Computed values

At the HSE06@PBE level, the (11-20) surface plane of Ga3AlN4 in No. 156 (4.8 Å film) shows an electron affinity of 3.8 eV.
According to GGA-PBE, Cd4Se3Te in No. 156 has a calculated gap between filled and empty levels of 0.069 eV.
At the GGA-PBE level, the (101) surface plane of KNi2S2 in No. 139 (3.7 Å film) shows a surface energy of 0.2 J/m².
According to LDA, the (11-20) surface of BeGePAs in R3m (9.5 Å film) (remark: doubtful: it includes the strain energy of another functional's geometry) has a surface energy of 1.0 J/m².
At the GGA-PBEsol level, Cu substituting for Cd in CdS in R3m (under -0.75% of biaxial strain in the (111) plane, 1 in 16) shows a lattice constant a of 4.094 Å, a lattice constant c of 9.988 Å, a mean distance from the doped site to its 4 nearest neighbours of 2.286 Å and a change in volume per atom of -1.532 %.
Experimentally, CdSe (hexagonal, P63mc) has an electron affinity of 4.95 eV. At the GGA-PBEsol level, the (10-10) surface plane of hexagonal CdSe (14.9 Å film) shows an electron affinity of 4.7 eV.
According to MACE-MPA-0 (machine-learned potential), Na6O2ClI in No. 123 has a volume of 21 Å³ per atom.
When TiBr3 (R-3) is measured, the volume is 28.21 Å³/atom (diffraction). At the PBE+D3(BJ) level, TiBr3 in R-3 shows a volume of 27 Å³ per atom.
Experimentally, ZnO (P63mc) has a band gap of 3.3 eV (hexagonal). At the r²SCAN level, wurtzite ZnO in P63mc shows a calculated widest gap near the Fermi level of 1.154 eV and a calculated gap between filled and empty levels of 1.154 eV.
At the GGA-PBEsol level, neutral Si_C (next to 3 Si and 1 Ta) in TaSiC2 in No. 186 (32-atom cell, from the pure elements) shows a formation energy of 1.8 eV.
At the PBE+D3(BJ) level, the (11-20) surface plane of SrCu2Ga in No. 166 (4.2 Å film) shows a work function of 3.2 eV.
At the HSE06 level, a 2D slab of Nb2TeSSe2 shows a calculated band gap of 0.0 eV.
At the GGA-PBE level, neutral As_P (site 2 of 3) in Ga6P5As in No. 25 (24-atom cell, from the pure elements) shows a formation energy of 0.2 eV.
At the LAK level, GeSiO4 in No. 5 shows a calculated band gap of 5.2 eV.
At the GGA-PBE level, the (001) surface plane of orthorhombic SrCuO2 (4.0 Å film) shows a surface energy of 0.8 J/m².
At the rVV10 level, MnFePBr in No. 25 shows a formation energy of -0.1 eV per atom.